Simulation summary

DFT-PBE gives Cu2InScO4 [P-31m] (+3% uniaxial strain along [0001]) a lattice constant a of 5.666 Å, a lattice constant c of 11.93 Å, a density of 5.269 g/cm³, a mean distance to the nearest neighbour of 1.957 Å, a shortest distance from O to its first shell of neighbours of 1.879 Å and a longest distance from O to its first shell of neighbours of 1.885 Å.
PBE+D3(BJ) predicts that 3R-MoSSe [R3m] has a lattice constant a of 3.216 Å, a lattice constant c of 18.39 Å, a density of 6.259 g/cm³, a mean distance to the nearest neighbour of 2.444 Å, a shortest distance from S to its first shell of neighbours of 2.403 Å and a longest distance from S to its first shell of neighbours of 2.403 Å.
DFT-PBEsol predicts that BaPbHf2O6 [P4/mmm, no. 123] (-1.6% isotropic strain within the (001) plane) has a lattice constant a of 4.066 Å, a lattice constant c of 8.330 Å, a density of 9.617 g/cm³, a mean distance to the nearest neighbour of 2.211 Å, a shortest distance from O to its first shell of neighbours of 2.033 Å and a longest distance from O to its first shell of neighbours of 2.105 Å.
PBE+D3(BJ) predicts that SbTaAs2Cl2 [P3m1, no. 156] (under 4 GPa) has a lattice constant a of 3.391 Å, a lattice constant c of 12.47 Å, a density of 7.000 g/cm³ and a mean distance to the nearest neighbour of 2.663 Å.
DFT-PBEsol predicts that Hf2TiNbN4 [R3m] (-2% biaxial strain in the (0001) plane) has a lattice constant a of 3.046 Å, a lattice constant c of 31.04 Å, a density of 11.06 g/cm³, a mean distance to the nearest neighbour of 2.168 Å, a shortest distance from Nb to its first shell of neighbours of 2.193 Å and a longest distance from Nb to its first shell of neighbours of 2.204 Å.
DFT-PBE predicts that HfWCN [R3m, no. 160] (under 5 GPa) has a lattice constant a of 3.152 Å, a lattice constant c of 15.41 Å, a density of 14.59 g/cm³, a mean distance to the nearest neighbour of 2.197 Å, a shortest distance from Hf to its first shell of neighbours of 2.234 Å and a longest distance from Hf to its first shell of neighbours of 2.269 Å.
DFT-PBEsol gives MoW3 [Fm-3m, no. 225] a lattice constant a of 6.292 Å, a density of 17.26 g/cm³, a mean distance to the nearest neighbour of 2.725 Å, a shortest distance from Mo to its first shell of neighbours of 2.725 Å and a longest distance from Mo to its first shell of neighbours of 2.725 Å.
DFT-r2SCAN predicts that KAgGeS3 [P21] (remark: doubtful) has a lattice constant a of 7.060 Å.
DFT-PBEsol gives diplatinum silicide (Pt2Si) [P-62m, no. 189] (+2.4% isotropic strain within the (0001) plane) a lattice constant a of 6.647 Å, a lattice constant c of 3.412 Å, a density of 15.96 g/cm³, a mean distance to the nearest neighbour of 2.440 Å, a shortest distance from Pt to its first shell of neighbours of 2.394 Å and a longest distance from Pt to its first shell of neighbours of 2.830 Å. In the lab, unstrained Pt2Si (hP9, P-62m) shows a = 6.43 Å. In the lab, unstrained Pt2Si (β, Fe2P type, P-62m) shows a density of 16.271 g/cm³ (X-ray density).
PBE+D3(BJ) gives InGa3TeSe3 [P3m1, no. 156] (-2.4% isotropic strain within the (0001) plane) a lattice constant a of 3.823 Å, a lattice constant c of 16.53 Å, a density of 5.463 g/cm³, a mean distance to the nearest neighbour of 2.540 Å, a shortest distance from Se to its first shell of neighbours of 2.490 Å and a longest distance from Se to its first shell of neighbours of 2.618 Å.
DFT-PBE predicts that PtNiGe2 [Pmc21] (+3.6% biaxial strain in the (001) plane) has a lattice constant a of 3.727 Å, a lattice constant b of 6.279 Å, a lattice constant c of 5.397 Å, a density of 10.49 g/cm³, a mean distance to the nearest neighbour of 2.445 Å and a shortest distance from Ge to its first shell of neighbours of 2.431 Å.
PBE+D3(BJ) predicts that ScSb3Se4Te2 [R3m] (-1% uniaxial strain along [0001]) has a lattice constant a of 4.057 Å, a lattice constant c of 56.76 Å, a density of 6.041 g/cm³, a mean distance to the nearest neighbour of 2.849 Å, a shortest distance from Sc to its first shell of neighbours of 2.673 Å and a longest distance from Sc to its first shell of neighbours of 2.833 Å.
DFT-PBE gives aluminum tantalate (AlTaO4) [Cmc2_1, no. 36] (uniaxial strain ε = +1.5% along [001]) a lattice constant a of 3.612 Å, a lattice constant b of 16.09 Å, a lattice constant c of 5.101 Å, a density of 6.094 g/cm³, a mean distance to the nearest neighbour of 1.850 Å and a shortest distance from O to its first shell of neighbours of 1.797 Å. Measurements on unstrained AlTaO4 (alumotantite, Pbcn) find a density of 7.47 g/cm³.
DFT (LDA) gives ScGa2PO7 [Cm, no. 8] a lattice constant a of 6.467 Å, a lattice constant b of 7.644 Å, a lattice constant c of 5.364 Å, a density of 4.332 g/cm³, a mean distance to the nearest neighbour of 1.710 Å and a β of the conventional cell of 108.9 °.
DFT-PBEsol gives LaLuAl2O6 [I-42m] a lattice constant a of 5.242 Å, a lattice constant c of 7.516 Å, a density of 7.459 g/cm³, a mean distance to the nearest neighbour of 1.987 Å, a shortest distance from O to its first shell of neighbours of 1.879 Å and a longest distance from O to its first shell of neighbours of 1.901 Å.
DFT-PBE predicts that thortveitite-type indium germanate (uniaxial strain ε = -1.6% along [100]) has a lattice constant a of 6.648 Å, a lattice constant b of 9.016 Å, a lattice constant c of 5.023 Å, a density of 5.496 g/cm³, a mean distance to the nearest neighbour of 1.837 Å and a shortest distance from In to its first shell of neighbours of 2.143 Å. In the lab, In2Ge2O7 (C2/m) shows a = 6.647, b = 8.773, c = 4.918 Å (300 K, X-ray diffraction, on the paper's own axes).
rev-vdW-DF2 predicts that ScGe2SbTe5 [P3m1, no. 156] has a lattice constant a of 4.215 Å, a lattice constant c of 17.05 Å, a density of 6.013 g/cm³, a mean distance to the nearest neighbour of 2.932 Å, a shortest distance from Sb to its first shell of neighbours of 2.976 Å and a longest distance from Sb to its first shell of neighbours of 3.259 Å.
DFT-r2SCAN gives W3Mo5N8 [P-3m1, no. 164] (uniaxial strain ε = -1% along [1-100]) a lattice constant a of 2.830 Å, a lattice constant c of 23.02 Å, a density of 11.82 g/cm³, a mean distance to the nearest neighbour of 2.149 Å, a shortest distance from W to its first shell of neighbours of 2.118 Å and a longest distance from W to its first shell of neighbours of 2.243 Å.
DFT-PBEsol gives LaPbAlTiO6 [F-43m, no. 216] a lattice constant a of 7.692 Å, a density of 7.545 g/cm³ and a mean distance to the nearest neighbour of 2.068 Å.
DFT-PBEsol predicts that TiGeO4 [Cmmm, no. 65] (under 5 GPa) has a lattice constant a of 6.348 Å, a lattice constant b of 6.375 Å, a lattice constant c of 2.882 Å, a density of 5.254 g/cm³ and a mean distance to the nearest neighbour of 1.899 Å.
DFT-PBEsol predicts that hexagonal molybdenum disilicide (+3.6% isotropic strain within the (0001) plane) has a lattice constant a of 4.745 Å, a lattice constant c of 6.445 Å, a density of 6.031 g/cm³, a mean distance to the nearest neighbour of 2.542 Å, a shortest distance from Si to its first shell of neighbours of 2.536 Å and a longest distance from Si to its first shell of neighbours of 2.763 Å. In experiments on unstrained MoSi2 (C40, hexagonal, P6222), the density is 6.29 g/cm³ (X-ray). In experiments on unstrained MoSi2 (β, CrSi2 type, P6222), a = 4.596, c = 6.55 Å.
DFT-PBE predicts that m-hafnium oxide (+1.5% isotropic strain within the (001) plane) has a lattice constant a of 5.218 Å, a lattice constant b of 5.268 Å, a lattice constant c of 5.268 Å, a density of 9.816 g/cm³, a mean distance to the nearest neighbour of 2.103 Å and a shortest distance from Hf to its first shell of neighbours of 2.070 Å. Experimentally, HfO2 (P21/c) has a = 5.116, b = 5.172, c = 5.295 Å (on the paper's own axes). Experimentally, unstrained HfO2 (monoclinic, baddeleyite type, P21/c) has a density of 10.108 g/cm³ (298 K, X-ray density).
DFT-PBEsol predicts that InGaAlN3 [Cm] has a lattice constant a of 12.11 Å, a lattice constant b of 3.264 Å, a lattice constant c of 7.785 Å, a density of 5.672 g/cm³, a mean distance to the nearest neighbour of 1.943 Å and a β of the conventional cell of 105.3 °.
DFT-PBE predicts that SrN2 [I4/mmm] has a lattice constant a of 3.850 Å, a lattice constant c of 6.302 Å, a density of 4.110 g/cm³ and a mean distance to the nearest neighbour of 1.677 Å. As measured, SrN2 (I4/mmm) has a = 3.805, c = 6.296 Å (298 K, powder X-ray diffraction).